Computed values

LaZrAl8 in C2/m, no. 12 | GGA-PBEsol | density of states within about 0.2 eV of the Fermi level 0.572 states/eV per atom
Fe3Ni3Si2 in Pmmm, no. 47, +2% biaxial strain in the (100) plane, other dimensions held | GGA-PBE | density of states within about 0.2 eV of the Fermi level 0.682 states/eV per atom | spin polarisation near the Fermi level -46.56 % | largest spin moment on one atom 2.236 μB | energy relative to the unstrained cell 10.78 meV/atom | mean in-plane stress, positive in tension 7.689 GPa
Al3B5Sb8 in P3m1, no. 156 | r2SCAN+rVV10 (remark: doubtful: it includes the strain energy of another functional's geometry) | energy of formation 0.43 eV/atom
InGaSb2 in P3m1, no. 156 | DFT-LDA (remark: doubtful) | elastic constant C44 21.39 GPa | Poisson's ratio (Hill average) 0.281 | Vickers hardness (empirical estimate) 3.854 GPa | longitudinal speed of sound in a polycrystal 3.805 km/s | transverse speed of sound in a polycrystal 2.102 km/s | elastic Debye temperature 222.5 K
Ti3Ag in Pm-3m, no. 221 | WC | density of states at the Fermi level 2.196 states/eV per atom | mean Fermi velocity 1.538 10⁵ m/s
Hg2TeS in P-4m2, on the lattice of Cd2TeS | GGA-PBE | mean distance to the nearest neighbour 2.672 Å | mean distance from the Hg site to its 4 nearest neighbours 2.721 Å
NbMo2ReS8, sheet, +2% biaxial strain in its plane | GGA-PBE | calculated smallest direct gap 1.008 eV
TaNbP2 in Imm2 | DFT-LDA | volume 15.3 Å³/atom
Al5Sb4Bi in R3m, no. 160 | PET-OMat-S+D3(BJ) (machine-learned potential) | bulk modulus 52 GPa
MnFe2 in P-3m1, no. 164, -3% biaxial strain in the (0001) plane | MEAM (force field) | volume 11.4 Å³/atom
Pb2ZrTiO6 in I4/m | RPBE | calculated smallest direct gap 2.313 eV
MgNi4S6 in R-3, no. 148 | GGA-PBEsol | bulk modulus 123 GPa
L1₂-ordered Pt3Ag | DFT-LDA | lowest optical phonon at the zone centre (negative if imaginary) 127.3 cm⁻¹
MgPb4Se3Te2 in Cm, +1.5% shear strain between [100] and [010] | GGA-PBE | mean distance to the nearest neighbour 2.933 Å | shortest distance from Te to its first shell of neighbours 3.021 Å | longest distance from Te to its first shell of neighbours 3.429 Å
Pd3AuSn2 in P-3m1, no. 164, -1% uniaxial strain along [1-100] | PET-OMat-S (machine-learned potential) | energy relative to the unstrained cell 0.394 meV/atom | uniaxial stress, positive in tension -0.688 GPa
NaTlSb2S4 in C2/m, no. 12 | PBE+D3 | volume 24.9 Å³/atom
PrMnO2S in P4/mmm | GGA-PBE | calculated band gap 0.00 eV
CuAl2-type chromium diantimonide, no spin | DFT-LDA | density of states within about 0.4 eV of the Fermi level 1.120 states/eV per atom
CdMnS2 in Cm, no. 8, +2.4% uniaxial strain along [100], other dimensions held | GGA-PBE | net moment 0.00 μB/atom
YGaPb in P-62m, no. 189 | GGA-PBEsol | calculated band gap 0.00 eV
B2 AuZn in Pm-3m, no. 221 | GGA-PBEsol | bulk modulus 142 GPa; vs experimental value: bulk modulus = 122 GPa (neutron scattering in a pressure cell)
LaNi2Ge2 in I4/mmm, no. 139, at 8 GPa | AM05 | density of states within about 0.2 eV of the Fermi level 0.750 states/eV per atom
MgCd3S4 in R3m, no. 160 | GGA-PBEsol | mean electron mass 0.15 m_e
Ba3Sr in P63/mmc, no. 194 | PBE+D3 | volume 61.9 Å³/atom
Pb7GeO8 in Cm, no. 8 | rev-vdW-DF2 | volume 18.6 Å³/atom
lead metastannate in Amm2, no. 38 | r2SCAN meta-GGA | calculated smallest direct gap 3.017 eV; vs experimental value: PbSnO3 (Fd-3m): band gap = 2.8 eV (powder, UV-vis diffuse reflectance)
HfSSe in P3m1, +4.5% uniaxial strain along [0001] | DFT-LDA (remark: without LO-TO splitting) | top optical phonon 305 cm-1
InBSb2 in P3m1, +1.6% biaxial strain in the (11-20) plane | GGA-PBEsol | strain normal to the (11-20) plane -1.687 %
L12 NbRu3 in Pm-3m, no. 221, -0.8% biaxial strain in the (001) plane | CHGNet 0.3.0 (machine-learned potential) | energy relative to the unstrained cell 0.001 meV/atom | mean in-plane stress, positive in tension -0.054 GPa
chromium triiodide, sheet, +0.75% biaxial strain in its plane | GGA-PBEsol | electron affinity 4.43 eV
δ-WN in P-6m2, -0.5% biaxial strain in the (11-20) plane | CHGNet 0.3.0 (machine-learned potential) | volume 10.4 Å³/atom; vs experimental value: unstrained WN (P-6m2): volume = 10.23 Å³/atom (diffraction)
cubic SRO | r2SCAN meta-GGA (remark: doubtful: it includes the strain energy of another functional's geometry) | energy relative to the Imma structure 22.64 meV/atom